First-principles data

According to DFT-HSE06, LiNb3O8 (P21/c, no. 14) has a calculated band-gap energy of 4.6 eV. In the lab, LiNb3O8 (P21/c) shows a band gap of 3.76 eV (powder, diffuse reflectance).
According to r²SCAN+U with the gap of HSE06, with independent particles, BCu2GaO5 ludwigite has an extinction coefficient κ of the film at a wavelength of 248 nm of 0.36 and an optical constant n of the film at a wavelength of 248 nm of 2.21.
At the r²SCAN+rVV10 level, the (01-11) face of δ-Al3Pd2 shows a surface energy per unit area of 1.6 J/m².
At the DFT-r2SCAN level, Zr4Rh7Ge6 (Im-3m) shows a shear modulus of 96 GPa and a tensile modulus of 246 GPa.
At the DFT-r2SCAN level, B2 AlIr shows a transport spin polarisation P_t (negative for minority spin) of 0.00 %, a minimum plasma frequency over all directions of 4.38 eV, a largest plasma energy ħω_p along any direction of 4.38 eV, a resistivity scaling figure of merit ρ_0 × λ of 23.9 10⁻¹⁶ Ω m², a resistivity × electron MFP, best axis of 23.9 10⁻¹⁶ Ω m² and a ρλ along the worst axis of 23.9 10⁻¹⁶ Ω m².
According to DFT-r2SCAN, N5Zr4 (C2/m, no. 12) has an atomic volume of 13 A^3/atom.
According to r²SCAN+rVV10, BBa3BiO3 (P63/mmc, no. 194) has a κ_lat along the a axis at 300 K from the phonon Boltzmann equation in r2SCAN of 1.89 W/(m·K), a κ_ph(300 K) parallel to b from the Peierls–Boltzmann equation at the r²SCAN level of 1.89 W/(m·K), a c-axis lattice thermal conductivity at 300 K from the Boltzmann transport equation with r2SCAN of 1.71 W/(m·K), a phonon MFP at 50% of cumulative κ_L at 300 K from the Boltzmann transport equation with r2SCAN of 28.2 nm, an isotropic average of the lattice thermal conductivity tensor at 300 K without isotopic disorder (phonon Boltzmann equation, r2SCAN meta-GGA) of 1.88 W/(m·K) and a four-phonon contribution to the total scattering rate of heat-carrying phonons at 300 K (BTE, r2SCAN) of 9.5 %.
According to phonons alone in r²SCAN, at 300 K, Y2NiIn8 (P4/mmm) has an electron MFP at 300 K (r²SCAN, incl. SOC correction if any) of 9.8 nm and a phonon contribution to the electrical resistivity at 300 K of 17.57 uOhm cm.